Task: estimate the GW (G0W0@r2SCAN) result for SnS (tin monosulfide) (P2_12_12_1, no. 19).
Answer: calculated smallest direct gap 1.987 eV
As measured, SnS (alpha-SnS, orthorhombic Pnma) has a smallest direct gap of 1.3 eV (single crystal, 300 K, spectroscopic ellipsometry).

Q: What does r2SCAN give for AlN2Sc (P4/nmm, no. 129)?
A: The calculated smallest direct gap is 0.638 eV.

Task: estimate the HSE03 result for a (100)-oriented surface of GeO4Sn (Pmmm, no. 47) (7.6 Å thick film).
Answer: calculated smallest direct gap 1.832 eV

Task: estimate the HSE06 result for a (100)-oriented surface of Mg2Se5Zn3 (I-4m2, no. 119) (8.1 Å thick film).
Answer: calculated smallest direct gap 3.151 eV